Calculated properties

Formula  Symmetry  Theory  Cell volume per atom [Å³/atom]  experiment
K3CeP2S8  P21/c  MACE-MPA-0 (machine-learned potential)  27.6  volume = 26.32 Å³/atom (diffraction)
TaNb4W5  No. 123  optPBE-vdW  17.1  -